Calculated properties

hexagonal Fe<sub>3</sub>Ta<sub>2</sub>Ge (P6<sub>3</sub>/mmc) by r2SCAN meta-GGA → compression modulus 191 GPa
stannite-type ZnCu<sub>2</sub>GeTe<sub>4</sub> by r2SCAN+rVV10 → compression modulus 57 GPa
hexagonal TlCdLa (P6<sub>3</sub>/mmc) by r2SCAN meta-GGA → compression modulus 54 GPa
tetragonal Ru<sub>2</sub>LaSi<sub>2</sub> (I4/mmm) by r2SCAN meta-GGA → compression modulus 126 GPa
orthorhombic V<sub>2</sub>Ni<sub>3</sub>O<sub>8</sub> (Cmce) by r2SCAN+U+rVV10 → compression modulus 146 GPa [lab value: bulk modulus 139 GPa (orthorhombic kagome staircase, 300 K, high-pressure synchrotron powder XRD)]
FeIr5 (C2/m) by r2SCAN meta-GGA → compression modulus 330 GPa
Zr2Au2In (P4/mbm) by r2SCAN meta-GGA → compression modulus 136 GPa
orthorhombic Sc<sub>2</sub>Ge<sub>3</sub> (Immm) by r2SCAN meta-GGA → compression modulus 88 GPa
ScNb3C4 (Cmmm) by r2SCAN meta-GGA → compression modulus 276 GPa
hexagonal Sn<sub>4</sub>Pd<sub>6</sub>Ca (P-6m2) by r2SCAN+rVV10 → compression modulus 124 GPa
orthorhombic CaInO<sub>4</sub>B (Pnma) by r2SCAN meta-GGA → compression modulus 122 GPa
tetragonal SnAu<sub>4</sub>Ag<sub>4</sub> (I4/mmm) by r2SCAN+rVV10 → compression modulus 125 GPa
cubic In<sub>2</sub>Y<sub>6</sub>O (Fm-3m) by r2SCAN+rVV10 → compression modulus 66 GPa
tetragonal Pr<sub>2</sub>SbO<sub>2</sub> (I4/mmm) by DFT (PBEsol) → compression modulus 70 GPa
rhombohedral Ti<sub>5</sub>Ga<sub>2</sub>N<sub>3</sub> (R-3m) by r2SCAN meta-GGA → compression modulus 185 GPa
tetragonal Fe<sub>4</sub>O<sub>5</sub> (I4/m) by r2SCAN+U → compression modulus 175 GPa [lab value: Fe4O5 (high-pressure Fe4O5, Cmcm): bulk modulus 188 GPa (powder, 300 K, synchrotron XRD in diamond-anvil cell)]